Computed values

crystal; symmetry; system; theory; remark; result; experiment
CrLiRb₂I₆; P-3m1; -; r2SCAN0; -; largest single-site spin moment (m_max) 3.323 Bohr magnetons; -
Ni₂CoTa; I4/mmm; -; EAM (force field); without LO-TO splitting; highest optical phonon frequency at Γ 289 1/cm; -
Pb; Im-3m; -0.5% uniaxial strain along [001]; r²SCAN; -; "D(E) averaged from about 0.2 eV below to about 0.2 eV above E_F 0.571 states/eV per atom; average Fermi velocity 13.59 10⁵ m/s; ΔE vs. the undeformed cell -0.203 meV atom⁻¹; uniaxial stress (tension positive) 0.307 GPa"; -
LuInPbCl6; P312; -; GGA-PBEsol; doubtful; CBM effective mass 0.92 m₀; -
C₇H₃ClN₂O₂; P-1; -0.8% [010] uniaxial strain; HSE06+D3; -; maximum distance from O to its first-shell neighbors 1.221 Å; -
Zr6GaN; R-3; on the lattice of Ti6GaN; LDA; -; calculated energy band gap 0.00 eV; -
NbKS₃; Amm2; -; GGA-PBEsol; -; "Voigt–Reuss–Hill shear modulus 18.69 GPa; E_VRH 49.39 GPa; VRH Poisson's ratio 0.322; polycrystalline longitudinal sound velocity 4.665 km s⁻¹; transverse sound velocity v_t of the polycrystalline aggregate 2.393 km s⁻¹; Debye temperature Θ_D from the average sound velocity 279.7 K"; -
AuLaSeSO₈; P3m1; -; GW (G0W0 from r2SCAN); -; calculated direct band gap 4.157 eV; -
ZrVCrN₃; P3m1; -; LDA; -; cell volume per atom 9.3 Å³/atom; -
V8O15; P-1; +0.75% uniaxial strain along [010]; HSE06; -; largest single-site spin moment (m_max) 1.418 Bohr magnetons; -
MoMg₂O₅; Cmcm; -; TASK; -; hole eff. mass (directional harmonic avg.) 1.805 m₀; -
Ge₆SnSSe₆; R3m; -; MACE-MPA-0 (machine-learned potential); -; cell volume per atom 23.8 Å³/atom; -
IrRu7; Fm-3m; +2.25% shear strain between [110] and [001]; GGA-PBEsol; -; "D(E) averaged from about 0.2 eV below to about 0.2 eV above E_F 0.981 states/eV per atom; ΔE vs. the undeformed cell 5.955 meV atom⁻¹; shear stress component 6.226 GPa"; -
PbSnPd₆In₄; C2/m; +1% (100) biaxial strain, out-of-plane dimension fixed; HSE06; -; calculated energy band gap 0.00 eV; -
Rb2CdPb; Cmcm; -; PET-MAD-S 1.6 (machine-learned potential); -; "Voigt–Reuss–Hill shear modulus 5.36 GPa; E_VRH 13.82 GPa; VRH Poisson's ratio 0.290; polycrystalline longitudinal sound velocity 1.972 km s⁻¹; transverse sound velocity v_t of the polycrystalline aggregate 1.073 km s⁻¹; Debye temperature Θ_D from the average sound velocity 101.1 K"; -
Hg2BeTe3; I4/mmm; -; r²SCAN; -; formation energy from the elements 0.08 eV/atom; -
CoOs₃V₄; P4/mmm; -; r²SCAN; -; "D(E) averaged from about 0.2 eV below to about 0.2 eV above E_F 0.739 states/eV per atom; spin polarization ratio near the Fermi energy 60.19 %; largest single-site spin moment (m_max) 1.453 Bohr magnetons"; -
Cr₅V₃; P4/mmm; -; r²SCAN; -; formation energy from the elements 0.08 eV/atom; -
Nb₃C₄; Immm; -; WC; -; calculated energy band gap 0.00 eV; -
MoTi₃Si₄C₈; R3m; -; LDA; -; D(E) averaged from about 0.4 eV below to about 0.4 eV above E_F 0.241 states/eV per atom; -
inverse Heusler GaFeMn₂; F-43m; -; r²SCAN; doubtful; cell volume per atom 12.6 Å³/atom; -
iron monoboride; Pnma; ferromagnetic alignment; MS1; -; cell volume per atom 7.9 Å³/atom; FeB (Pnma): volume 8.23 Å³/atom (300 K, diffraction)
Pt₂PuSi₂; P4/nmm; -; GGA-PBEsol; not the ground state; "D(E) averaged from about 0.2 eV below to about 0.2 eV above E_F 2.207 states/eV per atom; spin polarization ratio near the Fermi energy 76.67 %; largest single-site spin moment (m_max) 4.937 Bohr magnetons"; -
LaSH; P-6m2; under 9 GPa; evGW0@r2SCAN; -; calculated energy band gap 3.55 eV; -
Fe₂MnTa₃; P4/mmm; -; AM05; doubtful: it includes the strain energy of another functional's geometry; formation energy from the elements -0.21 eV/atom; -
C₈H₈N₁₈O₈; P-1; -; rVV10; doubtful; CBM effective mass 7.19 m₀; -
Rh₇Fe; I4/mmm; -; PET-OMat-S (machine-learned potential); -; formation energy from the elements -0.02 eV/atom; -
Zr3Cr2C2N3; I4mm; -; r²SCAN; -; formation energy from the elements -1.09 eV/atom; -
CuBaPO₄; I-4; -; PBEsol+D3(BJ); -; calculated direct band gap 1.492 eV; -
B2 FeCo; Pm-3m; -0.8% [001] uniaxial strain; rVV10; -; net magnetic moment μ 2.25 Bohr magnetons per atom; unstrained FeCo (CsCl type (B2), Pm-3m): saturation moment per atom 2.35 μB (atomically ordered)
ordered Mg₀.₄Hg₀.₆Te; I-4m2; -; HSE06; -; calculated energy band gap 1.05 eV; -
BaCu2S4; I41/a; -; HSE06; -; calculated energy band gap 0.00 eV; -